formula & space group & case & functional & volume [Å³ per atom] & expt. \\
\hline
shandite Co₃Sn₂S₂ & - & - & DFT-PBEsol & 15 & volume = 15.54 Å³/atom (diffraction) \\
hexagonal K₂Hg₂BiSb & P6̄m2, no. 187 & at 2 gigapascals & WC & 32 & - \\
rock-salt TiN & Fm-3m & - & DFT-PBEsol & 9 & volume = 9.49 Å³/atom (diffraction) \\
rhombohedral HgSnSiO & R3m, no. 160 & - & SevenNet-l3i5 (machine-learned potential) & 24 & - \\